DFT results

RbAgSe (P4/nmm) / PET-OMat-S (machine-learned potential) / volume: 29.1 Å³/atom
HgPbSeTe (Cm) / HISS / volume: 32.7 Å³/atom
PdAgSrGe2 (I-4m2) / TM / volume: 20.1 Å³/atom
ordered TaPTe0.25Se0.75 (C2) / SG4 / volume: 17.4 Å³/atom
ScAgS2 (P-421m) / PET-OMAD-S (machine-learned potential) / volume: 18.4 Å³/atom
CuAgBa2 (R3m) / HISS / volume: 40.6 Å³/atom
Rh2Ru7 (P-31m) / GGA-PBEsol / volume: 13.4 Å³/atom
BaCaZn (P4/mmm) / r²SCAN / volume: 36.7 Å³/atom
BaZnO2 (barium zincate) (P3121), -3.6% uniaxial strain along [0001] / r²SCAN / volume: 16.6 Å³/atom; vs expt.: unstrained BaZnO2 (P3121): volume = 17.00 Å³/atom (diffraction)
Bi6Ga5In (P3m1), at 4 GPa / GGA-PBEsol / volume: 30.2 Å³/atom
In8SnPb (C2/m) / r²SCAN / volume: 27.1 Å³/atom
AgYCa2Se4 (P2/m) / r²SCAN / volume: 25.1 Å³/atom
Si2CSn (Fmm2), -1.5% biaxial strain in the (010) plane / PET-OMAD-S (machine-learned potential) / volume: 18.1 Å³/atom
TiSi5C6 (P3m1) / GGA-PBEsol / volume: 10.8 Å³/atom
InPdAgSc (F-43m) / HSE / volume: 18.4 Å³/atom
Cu4Nb (I4/m) / TM / volume: 12.7 Å³/atom